Computed values

[PET-OMAD-S (machine-learned potential)] tungsten(VI) sulfide (Pm-3m, no. 221): V/N = 25.0 Å³ per atom
[PBE] IrMn3 (P63/mmc, no. 194), +3% [1-100] uniaxial strain: V/N = 11.8 Å³ per atom
[PBE] PtRuGeSi (Pm): V/N = 15.3 Å³ per atom
[PBE] CuO (P42/mmc): V/N = 11.3 Å³ per atom [experimental value: CuO (C2/c): volume 10.13 Å³/atom (diffraction)]
[MACE-MPA-0 (machine-learned potential)] Mo2W (Fmmm, no. 69): V/N = 15.8 Å³ per atom
[PET-MAD-S 1.6+D3(BJ) (machine-learned potential)] GeC7 (P-43m, no. 215), biaxially strained by -0.5% in the (001) plane: V/N = 7.1 Å³ per atom
[WC] Sn2Ge2Se3Te (P4/mmm, no. 123): V/N = 25.2 Å³ per atom
[GFN1-xTB (tight binding)] Pt7Cu (Fm-3m, no. 225), -1% [110] uniaxial strain: V/N = 16.8 Å³ per atom [experimental value: unstrained Pt7Cu (Fm-3m): volume 14.77 Å³/atom (diffraction)]
[PBE+U] MnGeVO4 (I212121): V/N = 11.6 Å³ per atom
[PBE] CuAu-ordered GaInP2 (P-4m2, no. 115): V/N = 23.5 Å³ per atom
[PBE+D3(BJ)] Sb2Sr2CaFe2O8 (I4/mmm, no. 139): V/N = 13.8 Å³ per atom
[PBEsol] CoRbPBr (Cc, no. 9): V/N = 27.6 Å³ per atom
[PET-OMAD-S (machine-learned potential)] TiVC2 (R-3m): V/N = 9.2 Å³ per atom
[GFN1-xTB (tight binding)] 3R-molybdenum(IV) selenide, biaxially strained by +1% in the (0001) plane (remark: doubtful: it relaxed to a cell whose proportions differ from the given one's by over 8%): V/N = 20.5 Å³ per atom
[PBE+D3(BJ)] Re2S3Te (Imm2): V/N = 18.5 Å³ per atom
[PBEsol] Zr3CN2 (C2/m), C2/m order with 56% unlike pairs: V/N = 12.1 Å³ per atom
[PBEsol] Al2GaInSb4 (P3m1, no. 156), P3m1 ordered phase, 30% dissimilar pairs: V/N = 30.4 Å³ per atom
[PBE] VWO4 (P2/m, no. 10), -0.75% [001] uniaxial strain: V/N = 10.8 Å³ per atom
[PBE] hessite (disilver telluride), biaxially strained by +4.5% in the (001) plane: V/N = 24.6 Å³ per atom [experimental value: unstrained Ag2Te (P21/c): volume 22.56 Å³/atom (297 K, diffraction)]
[MACE-MPA-0 (machine-learned potential)] Pb2SnGe (P-4m2): V/N = 35.5 Å³ per atom
[PBEsol] ZrMoN2 (R-3m), +0.75% biaxial strain in the (0001) plane: V/N = 10.8 Å³ per atom
[RPBE+D3] GaTlSeTe (R3m, no. 160): V/N = 31.1 Å³ per atom
[PET-MAD-S 1.6 (machine-learned potential)] SnPbP2 (R3m, no. 160): V/N = 32.1 Å³ per atom
[PBE] GeSc2SeTe3 (Imm2, no. 44), -1.6% [010] uniaxial strain: V/N = 27.9 Å³ per atom
[PBEsol] Ir3Ti3GeSi2 (P-6, no. 174), biaxially strained by +1% in the (0001) plane: V/N = 14.6 Å³ per atom
[PBE] MnRu (Cmmm, no. 65) (remark: not the ground state): V/N = 13.5 Å³ per atom
[PBEsol] GeSi7 (P3m1, no. 156): V/N = 20.4 Å³ per atom
[r2SCAN] germanium carbide (Pm, no. 6), +1% [100] uniaxial strain: V/N = 12.6 Å³ per atom
[MACE-MPA-0 (machine-learned potential)] TaSiC2 (P-4m2): V/N = 12.1 Å³ per atom
[rigid-ion Morse (force field)] Sn3GeO8 (Pmmm): V/N = 11.3 Å³ per atom
[LDA] BaPb2Sn3O9 (P4/mmm): V/N = 13.4 Å³ per atom
[PBEsol] Sb2Mn2O7 (Fd-3m) (remark: not the ground state): V/N = 11.2 Å³ per atom [experimental value: Sb2Mn2O7 (P3121): volume 11.81 Å³/atom (diffraction)]